DFT results

Q: What does PET-OMat-S (machine-learned potential) give for the Ti-Pd-Pt compound Ti₆PdPt (space group Pm3̄)?
A: The cell volume per atom is 16.1 Å^3/atom.

Q: What does PBEsol give for the barium palladium indium silicide BaPdInSi₂ (space group I4mm)?
A: The cell volume per atom is 21.8 Å^3/atom.

Task: estimate the LDA result for ordered In₀.₇₅Ga₀.₂₅Sb (space group I4̄2m).
Answer: cell volume per atom 31.7 Å^3/atom

Q: What does vdW-DF-C09 give for MgSe (space group P4/nmm) (remark: doubtful: it relaxed to a cell whose proportions differ from the given one's by over 8%)?
A: The cell volume per atom is 22.6 Å^3/atom.

Task: estimate the rSCAN result for the Ca-Ni-Al compound CaNi₂Al (space group R3̄m).
Answer: cell volume per atom 18.0 Å^3/atom

Q: What does PET-OMat-S (machine-learned potential) give for AlTlBiAsTe4 (space group P2/m)?
A: The cell volume per atom is 30.9 Å^3/atom.

Task: estimate the PBEsol result for B₄N₂PAs (space group Pmm2).
Answer: cell volume per atom 9.0 Å^3/atom

Q: What does PET-OMat-S (machine-learned potential) give for NaRbGe₂H₆ (space group Pm) (remark: doubtful: it relaxed to a cell whose proportions differ from the given one's by over 8%)?
A: The cell volume per atom is 18.9 Å^3/atom.

Task: estimate the PBEsol result for ordered Hf₀.₅Zr₀.₅Rh₃ (space group P4/mmm).
Answer: cell volume per atom 14.8 Å^3/atom

Q: What does LDA give for NiCo₂Si₃P₆ (space group C2)?
A: The cell volume per atom is 16.1 Å^3/atom.

Q: What does MS-B86bl give for L12 Fe3Ga (space group Pm-3m)?
A: The cell volume per atom is 12.0 Å^3/atom.
Experiment gives it a volume of 12.45 Å³/atom (diffraction).

Q: What does PBEsol give for the W-Ni-Mg compound WNi₃Mg₂ (space group P4/mmm)?
A: The cell volume per atom is 13.3 Å^3/atom.

Q: What does PBEsol give for CdZnSe2 (space group Pmc21)?
A: The cell volume per atom is 25.1 Å^3/atom.

Q: What does MACE-MPA-0 (machine-learned potential) give for the titanium rhodium arsenide TiRhAs (space group F4̄3m) (+2% strain applied along the [111] axis)?
A: The cell volume per atom is 17.4 Å^3/atom.
Experimentally, unstrained TiRhAs (Pnma) has a volume of 14.88 Å³/atom (diffraction).

Task: estimate the r²SCAN-L result for TlNa₂AsSe₄ (space group I4̄2m).
Answer: cell volume per atom 29.4 Å^3/atom

Q: What does r²SCAN+rVV10 give for the W-Nb-Al compound WNbAl₁₀ (space group P312)?
A: The cell volume per atom is 15.4 Å^3/atom.

Q: What does r2SCAN give for the Rh-Pt-Cd compound RhPt₂Cd (space group C2/m)?
A: The cell volume per atom is 15.6 Å^3/atom.

Q: What does r²SCANh give for Ga₂Fr₂P₂O (space group C2/m)?
A: The cell volume per atom is 26.0 Å^3/atom.

Q: What does SevenNet-0 (machine-learned potential) give for HgTe (space group P42/mnm)?
A: The cell volume per atom is 39.0 Å^3/atom.
As measured, HgTe (F-43m) has a volume of 33.50 Å³/atom (diffraction).

Q: What does r2SCAN give for double perovskite La₂MgGeO₆ (at 10 GPa)?
A: The cell volume per atom is 11.1 Å^3/atom.

Q: What does LDA give for the Mg-Cd-In-Bi compound MgCdInBi (space group Pmmm)?
A: The cell volume per atom is 24.0 Å^3/atom.

Task: estimate the LDA result for Ti6Al2O (space group Fm-3m).
Answer: cell volume per atom 14.2 Å^3/atom

Q: What does MACE-MPA-0+D3(BJ) (machine-learned potential) give for defect zinc-blende Si₃P₄ ((110) plane strained biaxially by -0.75%)?
A: The cell volume per atom is 18.0 Å^3/atom.

Task: estimate the EAM (force field) result for Fe2Pd3Ni (space group C2/m).
Answer: cell volume per atom 13.3 Å^3/atom